Formula  Symmetry  System  Theory  Remark  Result  measured
Ni₇Fe  P4/mmm  -  r²SCAN  -  bulk modulus B_0 214 GPa  -
Mn₃O₄  I4₁/amd  -  r²SCAN  -  energy gain of the lowest magnetic state found (collinear or noncollinear) over the trial's own order 0.6 meV per magnetic atom; angle between the nearest non-collinear spins 173 deg; magnetization allowing for noncollinear spins 0.00 T; energy of the FM state above the lowest magnetic order (collinear or noncollinear) 85 meV per magnetic atom  -
BiBaKO₄  I4mm  -  r²SCAN  -  G 42 GPa; Young's modulus of elasticity 108 GPa  -
In₂Bi₃Se₇I  Pnma  -  r2SCAN+rVV10  -  bulk modulus B_0 30 GPa  -
Zn₂K₄Cs₂O₅  P4₂/mnm  without spin polarization  r2SCAN+rVV10  -  bulk modulus B_0 42 GPa  -
Ga₅Ni₅Ce₂  Pmmm  -  r²SCAN  -  D_calc 8.29 g/cm^3; energy above the convex hull of competing phases 6 meV per atom; cohesive energy E_c 4.32 eV per atom; density of states at the Fermi level 0.85 per eV per atom  -
AlGa₄Fe  I4/mcm  -  r²SCAN  -  cell volume per atom 15.8 Å³ per atom  -
Pt₃Cs₂S₄  Fmmm  -  the RPA on formation and cohesion (on r2SCAN's orbitals)  -  random-phase-approximation (RPA) formation energy -0.82 eV per atom  -
Ag₂Mn₂FeP₃O₁₂  C2  -  r2SCAN+U  -  formation enthalpy -2.08 eV per atom  -
Sn₂MnSc  Pbam  -  r²SCAN  -  D_calc 6.67 g/cm^3; energy above the convex hull of competing phases -14 meV per atom; cohesive energy E_c 3.83 eV per atom; density of states at the Fermi level 0.50 per eV per atom  -
IrFeCa₂O₆ double perovskite  -  -  r2SCAN+U  -  calculated direct band gap 0.30 eV  -
HgTcTi₂  P4/mmm  -  r²SCAN  -  bulk modulus B_0 153 GPa  -
ordered CdTe₀.₂₅Se₀.₇₅  Pmm2  -  r2SCAN+rVV10  -  calculated bandgap 0.83 eV  -
InCuEr(112̄1) slab  P6̄2m  -  r²SCAN  -  surface energy γ 1.23 J/m2  -
InMg₃  P6₃/mmc  -  r²SCAN  -  D_calc 3.51 g/cm^3; cohesive energy E_c 1.99 eV per atom; density of states at the Fermi level 0.431 per eV per atom  -
K2NiF4-type CoSr₂O₄  -  double counting: following, bands: pbesol, kelvin: 600  PBEsol+DMFT at 600 K with no U on the anions  -  relative DMFT spectral weight of the magnetic ions at the poorer gap edge (taken as 0 for no gap or a gap set by a wide band) 0.00 %  -
M'-TaYO₄(010) slab  P2/c  -  r²SCAN  -  surface energy γ 0.81 J/m2  -
Ti₂CdMgO₆  R3  -  r²SCAN  -  D_calc 4.97 g/cm^3; energy above the convex hull of competing phases 10 meV per atom; cohesive energy E_c 5.80 eV per atom  -
Sr2Al3Si  Pmm2  -  r²SCAN  -  cell volume per atom 26.6 Å³ per atom  -
GeSb₄Se₄  P3̄m1  -  optB86b-vdW  -  total magnetic moment per atom 0.00 μ_B/atom  -
HfZr3N  Pmn21  -  r²SCAN  -  cell volume per atom 19.2 Å³ per atom  -
cubic CaRbF₃  -  -  G₀W₀@r2SCAN  -  calculated minimum direct gap minus fundamental gap from G0W0, excluding exciton binding 0.14 eV  -
GaCoNa₂O₄  R3̄m  -  HSE06  -  calculated direct band gap 4.41 eV; D_calc 5.09 g/cm^3; energy above the convex hull of competing phases 34 meV per atom  -
VZnAs₂S₆  C2  -  r2SCAN+rVV10  -  G 22 GPa; Young's modulus of elasticity 55 GPa  -
KCsTe₃(110) slab  Cmc2₁  -  r²SCAN  -  surface energy γ 0.16 J/m2  -
Ba2CuMn2F14  C2/c  (310) surface  r2SCAN+U  -  surface energy γ 0.28 J/m2  -
AlTeI(010) slab  Pnnm  -  r²SCAN  -  surface energy γ 0.02 J/m2  -
ordered GaSb₀.₁₂₅As₀.₈₇₅  F4̄3m  -  HSE06 with spin-orbit coupling  -  SOC-induced band gap narrowing (HSE06) 0.15 eV  -
cubic Laves phase W₂Zr  -  -  r²SCAN  -  cell volume per atom 18.5 Å³ per atom  volume 18.36 Å³/atom (diffraction)
Fe₄Ba₄O₁₁  P1  -  r²SCAN  -  maximum local magnetic moment 3.68 Bohr magnetons; magnetic polarization J 0.00 T; energy gain of the FM state over the most stable alternative spin configuration -163 meV per magnetic atom  -
NiO₂H  Cm  -  r2SCAN+U+rVV10  -  D_calc 4.71 g/cm^3; energy above the convex hull of competing phases 47 meV per atom  NiO2H (β): density 4.62 g/cm³ (powder, X-ray diffraction)
MnZn₃S₄(201) slab  P4̄m2  -  r²SCAN  may be polar  surface energy γ 0.70 J/m2  -